Computed values

Calculations on the (010) surface of HfSe5 (Cmcm) with r2SCAN+rVV10 yield an ionization energy of 5.27 eV.
With r²SCAN, we obtain for the (010) surface of MnGa2F6 (Pnma) a surface energy of 0.39 J/m2.
Calculations on monoclinic La2ZnSnO6 (P2_1/c) with HSE06 yield a computed band gap of 4.69 eV.
With HSE06, as a correction to r2SCAN+rVV10, we obtain for the (110) facet of chalcopyrite copper indium selenide (I-42d) an ionisation energy by HSE06 of 5.58 eV and an electron affinity by HSE06 of 4.65 eV. Experiment gives CuInSe2 (chalcopyrite, I-42d) an electron affinity of 4.26 eV. Experiment gives CuInSe2 (I-42d) an ionisation energy of 5.65 eV (single crystal, (011) face, photoelectron spectroscopy).
With r²SCAN, we obtain for monoclinic Gd3ScTa12O36 (Cm) a density of 8.43 g/cm³, an energy above competing phases of 17 meV/atom and a cohesive energy of 7.39 eV/atom.
With r2SCAN+rVV10, we obtain for tetragonal Al2SbP (I-42d) a formation energy of -0.45 eV/atom.
Calculations on tetragonal SrSbSe2F (P4/nmm) with vdW-DF3-opt2 yield a density of 5.34 g/cm³ and an energy above competing phases of 5 meV/atom.
Calculations on orthorhombic Sc5Hf5Ge6 (Amm2) with r²SCAN yield a density of 8.40 g/cm³, an energy above competing phases of 23 meV/atom, a cohesive energy of 5.51 eV/atom and a states at Fermi level of 0.39 per eV per atom.